Formula, Space group, System, experimental value, Method, Remark, Calculated E_g^dir [eV]
Sc2Ge2Te5, "P-3m1, no. 164", -, -, HSEsol, -, 1.062
Al4PN3, "P-43m, no. 215", -, -, r²SCAN, doubtful: the gap is so narrow that the bands may be crossed or inverted, 0.228
Zn2SnGeN4, Pc, -1.5% biaxial strain in the (010) plane, -, PBE+D3, -, 0.897
zinc-blende ZnS, -, -, "band gap 3.8 eV (sphalerite, p-type)", B3LYP, -, 3.547
CdSiMoO6, "P312, no. 149", -, -, TPSS, -, 2.218
19H-SiC, P3m1, -, "SiC (cubic, F-43m): smallest direct gap 6.0 eV (300 K)", GFN1-xTB (tight binding), -, 3.018
ordered AlAs0.5Sb0.5, "R3m, no. 160", +6.75% shear strain between [1-100] and [0001], -, r²SCAN, -, 0.729
Hf3Se5Te, -, "sheet, -0.8% uniaxial strain along a shortest lattice vector", -, HSE06@PBE, -, 2.124
Sr2HfSnO6, "I4/m, no. 87", on the lattice of Sr2TiSnO6, -, GGA-PBE, -, 4.978
ordered Ge0.25Si0.75O2, "P-4, no. 81", +1.6% biaxial strain in the (001) plane, -, HSE06@PBE, -, 7.056
Cs2CuLaCl6, "Fm-3m, no. 225", at 2 GPa, -, HSE, -, 4.260
Lu2TaNbO8, P2, -, -, SCAN, -, 4.101
rhombohedral lanthanum aluminum oxide, -, +1% biaxial strain in the (0001) plane, "unstrained LaAlO3 (R-3c): band gap 5.6 eV (single crystal, optical measurement)", r²SCAN, -, 4.450
ordered WS1.25Se0.75, "P3m1, no. 156", -2% biaxial strain in the (0001) plane, -, GFN1-xTB (tight binding), -, 1.771
GeSnO4, Cmmm, -, -, AM05, -, 0.328
ordered AlIn0.5Ga0.5O3, "R3, no. 146", -, -, GW (G0W0@PBE), -, 5.357
SrCa3Hg2Sn2, P-4m2, -, -, GGA-PBE, doubtful: the gap is so narrow that the bands may be crossed or inverted, 0.169
Pb3Hf2O7, I4/mmm, -, -, HSE03, -, 2.864
GeSi11, "Cm, no. 8", -, -, GGA-PBE, -, 0.678
tetragonal SrHfO3, I4/mcm, -, "SrHfO3 (Pnma): band gap 6.1 eV (film, spectroscopic ellipsometry)", SCAN, -, 4.613
NaBaHfBiO6, "F-43m, no. 216", -, -, HSE03, -, 2.909
Al2InN3, "Cmc21, no. 36", -, -, GGA-PBE, -, 2.160
ordered Hf0.75Zr0.25O2, "P1, no. 1", -, -, r²SCAN, -, 4.889
ordered Al0.75In0.25N, "Pm-3m, no. 221", -, -, GGA-PBE, -, 3.473